Computed values

| formula | symmetry | case | measured | method | remark | result |
|---|---|---|---|---|---|---|
| Ge7Si6C3 | R3m | - | - | GFN1-xTB (tight binding) | - | DOS near EF (about ±0.4 eV) 0.113 states/eV per atom |
| M-terbium tantalate | - | - | band gap 4.0 eV (optical transmittance) | HSE12 | - | calculated band gap 5.32 eV |
| Ti2IrRh(001) surface | Cmcm | 4.3 Å thick film | - | DFT (PBEsol) | - | surface energy σ 2.23 J m-2 |
| Sr4In2Ga | R-3m | - | - | BEEF-vdW | doubtful: it includes the strain energy of another functional's geometry | ΔEf -0.32 eV atom⁻¹ |
| Pt8PdAl2 | C2/m | - | - | hybrid DFT (HSE06) | - | DOS near EF (about ±0.4 eV) 0.504 states/eV per atom |
| Rb2MgHF3 | Immm | - | - | r2SCAN+rVV10 | - | calculated direct gap Eg,dir 5.936 eV |
| HfV6Ga6 | Immm | - | - | DFT (PBEsol) | - | DOS near EF (about ±0.4 eV) 0.841 states/eV per atom |
| ordered Sr0.5Ca0.5O2(010) surface | C2/m | 9.5 Å thick film | - | vdW-DF3-opt1 | doubtful: it includes the strain energy of another functional's geometry | surface energy σ 0.77 J m-2 |
| SrGa6 | P4/nbm | (101) surface, 7.2 Å film | - | HISS | - | calculated band gap 0.00 eV |
| hexagonal gallium(II) telluride | - | Nb_Ga defect, 1/16 substitution | - | OFR2 | doubtful: it includes the strain energy of another functional's geometry | substitution energy 2.49 eV |
| GaAl5As3Sb3 | P3m1 | P substituting for As (next to 1 Al and 3 Ga), 1 in 12 | - | hybrid DFT (HSE06) | - | calculated largest eigenvalue gap in the neighborhood of the Fermi level 0.704 eV; calculated HOMO-LUMO energy gap ΔEHL 0.704 eV |
| ordered MgSn0.5Si0.5N2 | I-4 | Al_Si defect, biaxial ε∥ = -1.5% on (001), doping level 1/4 | - | HISS | - | calculated largest eigenvalue gap in the neighborhood of the Fermi level 3.535 eV; calculated HOMO-LUMO energy gap ΔEHL 0.000 eV; total spin moment ms of the cell 1 μB; highest spin moment of any atom 0.198 μB |
| YCuAl2 | C2/m | Ta_Y defect (20-fold site), 1/9 substitution | - | rev-vdW-DF2 | doubtful: it includes the strain energy of another functional's geometry | substitution energy 2.93 eV |
| NaVF4 | P21/c | Cl_F defect (site 3 of 4), 1/32 substitution | - | SOGGA | doubtful: it includes the strain energy of another functional's geometry | substitution energy 2.51 eV |
| Mg2NiAg | P4/mmm | (110) surface, 10.8 Å film | - | mBEEF | doubtful: it includes the strain energy of another functional's geometry | surface energy σ 1.10 J m-2 |
| CdZn5S4Te2 | P3m1 | V_Zn^0 defect (site 5 of 5), calculated in a cell of 36 atoms | - | DFT (r2SCAN) | - | mean radial displacement of the defect's first coordination shell (positive outward) 0.084 angstrom; largest displacement magnitude among host-lattice atoms 0.213 angstrom |
| MgZr6Al | P4/mmm | Mn_Mg defect, 1/4 substitution | - | r2SCAN+rVV10 | doubtful | total spin moment ms of the cell 3.88 μB |
| TiNb2Ga2 | - | slab model of the (100) surface, ~14 Å thick, indexed on the ordered crystal's axes, outermost Ga replaced by Ge | - | DFT (r2SCAN) | - | DOS near EF (about ±0.2 eV) 0.639 states/eV per atom; spin polarization P close to the Fermi level -1.66 %; highest spin moment of any atom 0.655 μB |
| V3Pt4Ni | Pmmm | v_Pt^0 defect (next to 4 Ni, 4 Pt and 4 V), calculated in a cell of 32 atoms | - | DFT (r2SCAN) | - | DOS near EF (about ±0.4 eV) 0.994 states/eV per atom |
| Mo2RuCu(110) surface | P4mm | 4.5 Å thick film | - | HISS | doubtful | DOS near EF (about ±0.2 eV) 0.590 states/eV per atom |
| GaAlS2Se(010) surface | Cm | 11.2 Å thick film | - | hybrid DFT (HSE06) | - | mean nearest-neighbour distance 2.251 angstrom; film thickness (nucleus to nucleus) 10.70 angstrom; shortest nearest-neighbor distance 2.155 angstrom |
| LaNiO3 | R-3c | (11-20) surface, 8.1 Å film | bulk LaNiO3 (R-3c): band gap 0 eV (a metal, no gap) | hybrid DFT (HSE06) | doubtful | calculated band gap 0.44 eV |
| Fe4Rh5Cu | P4/mmm | - | - | DFT (r2SCAN) | - | DOS near EF (about ±0.2 eV) 0.392 states/eV per atom; spin polarization P close to the Fermi level -51.17 %; highest spin moment of any atom 3.484 μB |
| K2SnZrSe4 | P2/m | neutral Se interstitial, 32-atom cell, from the pure elements | - | DFT (r2SCAN) | - | formation energy 1.08 eV |
| Co2ZnAl3(101) surface | P4/mmm | 10.9 Å thick film | - | DFT (PBEsol) | - | DOS near EF (about ±0.2 eV) 0.577 states/eV per atom; spin polarization P close to the Fermi level -0.34 %; highest spin moment of any atom 0.514 μB |
| La6NiSn2 | Fm-3m | Zn_Ni defect, 1/4 substitution | - | r2SCAN+rVV10+SOC | - | DOS near EF (about ±0.4 eV) 0.999 states/eV per atom |
| Zr5Se3S | Cm | - | - | DFT (PBEsol) | - | mean atomic volume 21.0 Å³/atom |
| Nb4Sn3(101) surface | I4/mmm | 7.0 Å thick film | - | DFT (r2SCAN) | - | electron work function 3.71 eV |
| ordered W0.25Mo0.75S0.5Te1.5 | Cm | - | - | hybrid DFT (HSE06) | - | calculated largest eigenvalue gap in the neighborhood of the Fermi level 0.948 eV; calculated HOMO-LUMO energy gap ΔEHL 0.948 eV |
| silver lanthanum molybdate | I-4 | - | - | DFT-LDA | doubtful: it includes the strain energy of another functional's geometry | ΔEf -2.46 eV atom⁻¹ |
| FeRh2In(110) surface | Fm-3m | 8.7 Å thick film | - | hybrid DFT (HSE06) | - | total magnetic moment per atom 1.16 Bohr magnetons per atom |
| SrRhGa(101) surface | P4/nmm | 11.2 Å thick film | - | DFT (r2SCAN) | - | electron work function 3.81 eV |